| Formula | Space group | Case | Theory | Result | expt. |
|---|---|---|---|---|---|
| Sr2Ca2Mg | I4/mmm | (100) surface, 6.2 Å film | HSE06 | mean density of states in a window of roughly ±0.2 eV centred on EF 1.019 states/eV per atom | - |
| Al8N2P4SbAs | Fmm2 | - | PBEsol | volume per atom 18.4 A^3/atom | - |
| InAlBAs3 | No. 6 | - | TPSS | mean density of states in a window of roughly ±0.4 eV centred on EF 0.047 states/eV per atom | - |
| FeCo2Ga4 | No. 139 | neutral Co monovacancy, 28-site supercell | PBEsol+DMFT | largest local d moment surviving at long times in the paramagnet 0.390 μ_B; maximum short-time (τ = 0) d-shell moment 1.794 μ_B | - |
| RuI3 | P-31m | Sn substituting for Ru, 1 in 6 | TM | mean density of states in a window of roughly ±0.4 eV centred on EF 0.862 states/eV per atom; near-EF spin polarization -33.62 %; total spin moment ms of the cell 3.793 μ_B; maximum site-projected spin moment 0.622 μ_B | - |
| Li3ScB2O6 | P21/c | Al substituting for B, 1 in 8 | DD-RSH-CAM | computed largest eigenvalue gap in the neighborhood of the Fermi level 9.161 eV; computed HOMO-LUMO energy gap ΔEHL 9.161 eV | - |
| IrPd3Al4 | No. 146 | Ag substituting for Ir, site fraction 1/4 | PET-OMAD-S (machine-learned potential) | substitution energy E_sub 1.15 eV | - |
| SrI2 | No. 61 | - | r2SCAN+D3(BJ) | ΔHf -2.21 eV per atom | formation enthalpy = -562 kJ/mol (quoted from a thermochemical compilation) |